DFT results

SrIr$_{3}$Ga$_{2}$ (P6/mmm)
functional: r2SCAN+rVV10
remark: doubtful: it includes the strain energy of another functional's geometry
formation energy: -0.6 eV per atom

CuGaSiTe$_{4}$ (I-4)
functional: MACE-MPA-0 (machine-learned potential)
shear modulus (Hill average): 17.61 GPa
Young's modulus (Hill average): 44.71 GPa
elastic constant C11: 47.18 GPa
elastic constant C12: 19.91 GPa
elastic constant C13: 27.48 GPa
elastic constant C33: 48.68 GPa

V$_{4}$CrFe$_{3}$ (P4/mmm)
functional: PET-OMat-S (machine-learned potential)
lowest optical phonon at the zone centre (negative if imaginary): 87.30 cm⁻¹

Cs$_{2}$Ru$_{4}$As$_{3}$P (Amm2)
functional: DFT-PBEsol
volume: 23 Å³ per atom

V3WCN2 (Imm2)
functional: DFT (r2SCAN)
reflectance at 589 nm: 62.02 %
refractive index at 589 nm: 3.616
extinction coefficient at 589 nm: 4.096
refractive index at 193 nm: 1.700
extinction coefficient at 193 nm: 2.107

NbAl$_{5}$ (R32)
functional: DFT (r2SCAN)
volume: 16 Å³ per atom

HfMoS$_{3}$Te (P3m1)
functional: hybrid DFT (HSE06)
calculated band gap: 0.0 eV

Mo$_{2}$Sb$_{3}$ (R-3c)
functional: hybrid DFT (HSE06)
formation energy: 0.2 eV per atom

SrV$_{2}$MoO$_{8}$ (C2/m), -0.75% equibiaxial strain in (010)
functional: DFT (r2SCAN)
lattice constant a: 9.533 Å
lattice constant b: 5.583 Å
lattice constant c: 6.708 Å
density: 3.846 g/cm³
mean distance to the nearest neighbour: 1.805 Å
shortest distance from Mo to its first shell of neighbours: 1.964 Å

bcc Fe (Im-3m), spins parallel
functional: MS-B86bl
density of states within about 0.4 eV of the Fermi level: 0.876 states/eV per atom
spin polarisation near the Fermi level: 32.44 %
largest spin moment on one atom: 2.183 μB
observed: Fe (Im-3m): ordered moment = 2.2 μB (for Fe, neutron scattering)

C$_{18}$H$_{24}$N$_{2}$O$_{4}$ (P-1), at p = 2 GPa
functional: HSE06+D3
longest distance from O to its first shell of neighbours: 1.277 Å
change in volume: -10.64 %

BaOsSbO$_{6}$ (P312)
functional: SevenNet-0 (machine-learned potential)
volume: 16 Å³ per atom

InGaS3 (Cmc21), -1% uniaxial strain along [001]
functional: r2SCAN+D3(BJ)
lattice constant a: 3.771 Å
lattice constant b: 19.25 Å
lattice constant c: 6.092 Å
density: 4.217 g/cm³
mean distance to the nearest neighbour: 2.324 Å
shortest distance from In to its first shell of neighbours: 2.540 Å
observed: InGaS3 (Cmc21): a = 3.811, b = 19.06, c = 6.194 Å (on the paper's own axes)

Pb2MgZnS4 (Pmm2)
functional: DFT-PBEsol
lowest optical phonon at the zone centre (negative if imaginary): -131.3 cm⁻¹

AlAsS$_{2}$ (P2/c), at p = 1.5 GPa
functional: DFT-PBEsol
density of states within about 0.2 eV of the Fermi level: 0.156 states/eV per atom

Mg$_{2}$LuSbO$_{6}$ (R3)
functional: DFT-PBEsol
calculated smallest direct gap: 3.344 eV